Computed values

thortveitite-type Ca2As2O7 by evGW0@r2SCAN -> theoretical band gap 7.2 eV
NbCo2Cu (Fm-3m) by PET-OMAD-S (machine-learned potential) (remark: without LO-TO splitting) -> top optical phonon 240 cm-1
Cu2CdSnS2Se2 (Fmm2) by PET-OMat-S (machine-learned potential) -> energy of formation -0.4 eV/atom
HfNbCSb (P63mc) by r2SCAN+rVV10 -> volume 17 Å³/atom
Mn3Co (Pm-3m) by DFT-PBEsol (remark: doubtful; without LO-TO splitting) -> top optical phonon 229 cm-1
zinc-blende GaN (F-43m) by GFN1-xTB (tight binding) -> energy relative to the wurtzite structure -10.84 meV/atom
Cd4Zn3Se7 (R3m) by DFT-PBEsol -> theoretical band gap 0.6 eV
CuBS2 (I-42d) by PET-MAD-S 1.6+D3(BJ) (machine-learned potential) -> mean lattice thermal conductivity at 300 K 11.28 W/(m K), lattice thermal conductivity across the c axis at 300 K 10.64 W/(m K), lattice thermal conductivity along the c axis at 300 K 12.55 W/(m K), mean lattice thermal conductivity at 300 K with a single isotope of each element 11.45 W/(m K)
Ca2S3O3 (C2) by hybrid DFT (HSE06) -> theoretical band gap 1.9 eV
N (P42/mnm), at 1 gigapascals by DD-RSH-CAM -> theoretical smallest direct gap 14.10 eV; vs measured: N2 (Pa-3): optical gap 8.5 eV (film, 6 K, VUV absorption)
Y3Zn2Ga (C2/m) by DFT (r2SCAN) -> theoretical band gap 0.0 eV
SrMgZnIn2 (I-4m2) by DFT-PBEsol -> bulk modulus 43 GPa